Calculated properties

AlAgSiSe4 (I-4), [001] axis strained uniaxially by +1%
functional: DFT-r2SCAN
strain energy: 0.198 meV atom⁻¹
stress along the uniaxial loading direction (positive for tension): 0.265 GPa

RbKLi2Se2 (P4mm), -3% biaxial strain in the (110) plane
functional: DFT-r2SCAN
lattice strain Δd/d_0 of the (110) planes: 1.343 %

vanadium monoselenide (VSe) (P63/mmc)
functional: DFT-PBEsol
remark: not the ground state; without LO-TO splitting
highest optical phonon frequency at Γ: 254 1/cm

fluorite CdF2 (Fm-3m), -0.75% uniaxial strain along [111]
functional: evGW@r2SCAN
computed direct band gap: 7.677 eV
measured: unstrained CdF2 (Fm-3m): smallest direct gap 8.4 eV

MoTa7 (P4/mmm)
functional: DFT-HSE06
computed band gap: 0.00 eV

LaBS3 (C2/m)
functional: PET-OMAD-S (machine-learned potential)
formation energy: -1.18 eV atom⁻¹

Ga2Y4O (I4/mmm)
functional: HSE12
computed band gap: 0.00 eV

stannite ZnAg2SiS4
functional: MN15-L
computed direct band gap: 2.155 eV
measured: ZnAg2SiS4 (Pc): optical gap 3.28 eV (at an unstated temperature, by diffuse reflectance spectroscopy)

Ga2PSb (R3m), [0001] axis strained uniaxially by -1.2%
functional: DFT-r2SCAN
N(E) within ~0.2 eV of E_F: 0.019 states/eV per atom
strain energy: 1.471 meV atom⁻¹
stress along the uniaxial loading direction (positive for tension): -1.608 GPa

GaAlTe2 (P4/mmm)
functional: OFR2
N(E) within ~0.4 eV of E_F: 0.357 states/eV per atom

InLuY2O (P4/mmm)
functional: DFT (LDA)
atomic volume: 19.9 A^3/atom

Na2LiSe3 (Cm)
functional: DFT-r2SCAN
remark: without LO-TO splitting
highest optical phonon frequency at Γ: 334 1/cm